Simulation summary

DFT (r2SCAN) gives hexagonal CrC2 [P6/mmm, #191] (remark: not the ground state; without LO-TO splitting) a highest-frequency Γ mode without LO–TO splitting of 1400 cm-1. DFT (r2SCAN) predicts that trigonal InGaTe [P3m1, #156] (uniaxial [0001] strain of -2%) (remark: without LO-TO splitting) has a highest-frequency Γ mode without LO–TO splitting of 132 cm-1. DFT-PBEsol gives rhombohedral Ba2AuO2Br [R-3m, #166] (remark: without LO-TO splitting) a highest-frequency Γ mode without LO–TO splitting of 589 cm-1. PET-OMat-S (machine-learned potential) gives tetragonal MgSc3Co2 [P4/mmm, #123] (remark: without LO-TO splitting) a highest-frequency Γ mode without LO–TO splitting of 281 cm-1. hybrid DFT (HSE06) gives L10 PdCu [P4/mmm, #123] (remark: without LO-TO splitting) a highest-frequency Γ mode without LO–TO splitting of 209 cm-1. DFT-PBEsol predicts that Tl2SiSe3 [P-1] (remark: without LO-TO splitting) has a highest-frequency Γ mode without LO–TO splitting of 444 cm-1. optPBE-vdW predicts that CsMg4PAs2 [P4/mmm] (remark: without LO-TO splitting) has a highest-frequency Γ mode without LO–TO splitting of 315 cm-1. r2SCAN+D3(BJ) gives gray Se (remark: doubtful: it relaxed to a cell whose proportions differ from the given one's by over 8%; without LO-TO splitting) a highest-frequency Γ mode without LO–TO splitting of 235 cm-1. Measurements on Se (P3121) find a highest zone-centre phonon of 237 cm⁻¹ (trigonal, A1 mode, Raman scattering). SevenNet-0 (machine-learned potential) gives chalcopyrite ZnGeAs2 (uniaxial [100] strain of -2%) (remark: without LO-TO splitting) a highest-frequency Γ mode without LO–TO splitting of 227 cm-1. In experiments on unstrained ZnGeAs2 (I-42d), the highest zone-centre phonon is 276 cm⁻¹ (room-temperature micro-Raman). DFT (LDA) predicts that tetragonal HgF [I4/mmm, #139] (remark: doubtful: it relaxed to a cell whose proportions differ from the given one's by over 8%; without LO-TO splitting) has a highest-frequency Γ mode without LO–TO splitting of 331 cm-1. DFT (r2SCAN) predicts that tetragonal Li2PbGeS4 [I-42m, #121] ([001] axis strained by +2.4%, remaining dimensions unchanged) (remark: without LO-TO splitting) has a highest-frequency Γ mode without LO–TO splitting of 385 cm-1. DFT-PBEsol predicts that orthorhombic WGe5C6 [C222, #21] (at 3 GPa) (remark: without LO-TO splitting) has a highest-frequency Γ mode without LO–TO splitting of 773 cm-1.